First-principles data

DFT (PBEsol) predicts that monoclinic PbMg5S3Se3 (Cm) (4 GPa) has an atomic volume of 23.9 Å^3/atom.
PET-OMat-S (machine-learned potential) gives orthorhombic MnFePtCo (Pmmm) (-1% biaxial strain parallel to (100)) an atomic volume of 11.4 Å^3/atom.
DFT (PBE) gives orthorhombic InAlPAs (Pmm2) (+3% biaxial strain parallel to (001)) an atomic volume of 25.5 Å^3/atom.
DFT (PBEsol) predicts that trigonal ZnCdSeTe (P3m1) (+2% biaxial strain parallel to (11-20)) has an atomic volume of 28.7 Å^3/atom.
DFT (PBE) predicts that rhombohedral CdHgSTe (R3m) (1.5 GPa) has an atomic volume of 30.5 Å^3/atom.
MACE-MPA-0 (machine-learned potential) gives Ga3AlAs3Sb (P3m1) an atomic volume of 25.3 Å^3/atom.
r2SCAN meta-GGA predicts that rhombohedral Ti2NbTa2C5 (R3m) (4.5 GPa) has an atomic volume of 10.7 Å^3/atom.
SevenNet-0+D3(BJ) (machine-learned potential) gives gamma-gallium monoselenide (R3m) an atomic volume of 24.8 Å^3/atom. In the lab, GaSe (P63/mmc) shows a volume of 24.13 Å³/atom (diffraction).
PBE+D3(BJ) gives Cs2ClBr (P4/mmm) (+3.6% biaxial strain in the (001) plane) an atomic volume of 39.8 Å^3/atom.
PET-OMAD-S (machine-learned potential) gives tetragonal ZnNiPCl (I-4m2) an atomic volume of 16.1 Å^3/atom.
PET-MAD-S 1.6 (machine-learned potential) predicts that Na2H2OSe (Pm) (at 8 GPa) has an atomic volume of 12.5 Å^3/atom.
PET-OMat-S (machine-learned potential) gives tetragonal Sr2ZrSnO6 (P4/mmm) (9 GPa) an atomic volume of 13.5 Å^3/atom.
rVV10 predicts that trigonal GeGa2Sb2Te7 (P3m1) has an atomic volume of 30.8 Å^3/atom.
DFT (PBEsol) gives tetragonal SnGeTe2 (P4/mmm) an atomic volume of 28.5 Å^3/atom.
PET-MAD-S 1.6 (machine-learned potential) gives cubic barium metatitanate (-0.8% biaxial strain parallel to (001)) an atomic volume of 12.6 Å^3/atom. In experiments on unstrained BaTiO3 (Pm-3m), the volume is 13.14 Å³/atom (298 K, diffraction).
DFT-LDA gives monoclinic In2AlP2As (Cm) (+1% uniaxial strain parallel to [010]) an atomic volume of 24.2 Å^3/atom.
SevenNet-l3i5 (machine-learned potential) gives CsCl-type CaPd an atomic volume of 22.0 Å^3/atom.
PET-MAD-S 1.6 (machine-learned potential) gives ScCuS2 (P3m1) (at 3 GPa) an atomic volume of 17.6 Å^3/atom. Measurements on ScCuS2 (P3m1) at ambient pressure find a volume of 18.40 Å³/atom (diffraction).
DFT (PBEsol) gives hexagonal HfRhGe (P-62m) (-1% biaxial strain parallel to (0001)) an atomic volume of 15.9 Å^3/atom.
DFT-LDA gives rock-salt tantalum(IV) carbide (Fm-3m) an atomic volume of 10.7 Å^3/atom. When TaC (Fm-3m) is measured, the volume is 11.04 Å³/atom (diffraction).
vdW-DF2 gives GaAl2As3 (P-3m1) an atomic volume of 25.1 Å^3/atom.
r2SCAN meta-GGA predicts that W3Ti4MoSi8 (Pm) has an atomic volume of 14.3 Å^3/atom.
WC gives cubic ZrO2 (Fm-3m) an atomic volume of 10.8 Å^3/atom. Experimentally, it has a volume of 11.34 Å³/atom (diffraction).
DFT-LDA predicts that CuBiS2 (P3m1) (at 6 GPa) has an atomic volume of 20.6 Å^3/atom. In experiments on CuBiS2 (Pnma) at ambient pressure, the volume is 21.85 Å³/atom (diffraction).